| formula | space group | case | functional | remark | formation energy [eV per atom] | measured |
|---|---|---|---|---|---|---|
| InSbSe3 | Cmc21 | sheet, 1L nanosheet | PET-MAD-S 1.6+D3(BJ) (machine-learned potential) | - | -0.42 | - |
| Pt2SnSTe3Se2 | Cm | - | PET-MAD-S 1.6 (machine-learned potential) | doubtful: it includes the strain energy of another functional's geometry | -0.35 | - |
| Zn4Mg2S5Te | Cm | - | OFR2 | doubtful: it includes the strain energy of another functional's geometry | -0.98 | - |
| Al4Cr3 | I4/mmm | - | AM05 | doubtful: it includes the strain energy of another functional's geometry | -0.07 | - |
| VTiO4 | I41md | - | r2SCAN+D3(BJ) | doubtful: it includes the strain energy of another functional's geometry | -2.97 | - |
| europium(II) iodide | Pbca | - | r²SCAN | doubtful: it includes the strain energy of another functional's geometry | -2.00 | EuI2 (P21/c): formation enthalpy -574.6 kJ/mol (298 K, Knudsen effusion) |
| AlRe8Ti2Zr | P3m1 | - | GGA-PBEsol | - | -0.17 | - |
| PdCaO3 | Cmcm | - | GGA-PBEsol | - | -1.58 | - |
| pyrochlore indium germanate | - | - | TM | - | -1.81 | - |
| TiTaCo2Al2Ni2 | Cm | - | GGA-PBEsol | - | -0.34 | - |
| Al3MnSc3Si2 | P-62m | - | GGA-PBEsol | not the ground state | -0.63 | - |
| PdPt2LaSi2 | P-3m1 | - | PET-OMAD-S (machine-learned potential) | - | -1.03 | - |
| Al2Ca4N | I41/amd | - | r2SCAN+D3(BJ)-ATM | - | -0.60 | - |
| ordered MoS1.5Te0.5 | P2/m | sheet, 1L nanosheet | r2SCAN+D3(BJ) | - | -0.77 | - |
| CoIrSrB2 | I-4m2 | - | PET-OMat-S (machine-learned potential) | - | -0.43 | - |
| CrSnInF6 | P3 | - | vdW-DF | - | -2.55 | - |
| Sn3GaAl2Ag2Ba2 | C2 | - | BEEF-vdW | doubtful: it includes the strain energy of another functional's geometry | -0.33 | - |
| AuCuCs2Cl6 | I4/mmm | - | r²SCAN | - | -1.35 | - |
| Ga2MgSe2Te2 | C2 | - | MS2 | doubtful: it includes the strain energy of another functional's geometry | -0.66 | - |
| InPt2Y | P21/m | - | WC | doubtful: it includes the strain energy of another functional's geometry | -0.92 | - |
| 1T'-tantalum ditelluride | C2/m | - | rVV10 | - | -0.28 | - |
| ZrSi3S8 | P-3m1 | - | r2SCAN+rVV10 | - | -0.89 | - |
| In2CuPd8 | C2/m | - | r²SCAN | - | -0.34 | - |
| silver indium sulfide | Pmn21 | - | r²SCAN | - | -0.51 | - |
| Zr2TiGe2 | P4/mbm | - | TPSS | doubtful: it includes the strain energy of another functional's geometry | -0.85 | - |
| IrSiTe | P21/c | - | LDA | doubtful: it includes the strain energy of another functional's geometry | -0.55 | - |
| half-Heusler RhTiSb | - | - | r2SCAN+D3(BJ)-ATM | - | -0.95 | - |
| Ba4LiB3N6 | Im-3m | - | HSE06 | - | -1.07 | - |
| InCuHf2 | I4/mmm | - | PET-OMat-S (machine-learned potential) | - | -0.15 | - |
| YTi2Co3 | P4/mmm | - | vdW-DF-C09 | doubtful: it includes the strain energy of another functional's geometry | -0.35 | - |
| MoZrPdSe6 | Cm | - | MS1 | doubtful: it includes the strain energy of another functional's geometry | -0.65 | - |
| ordered Cd0.2Hg0.4Zn0.4Se | I-4m2 | - | LDA | doubtful: it includes the strain energy of another functional's geometry | -0.43 | - |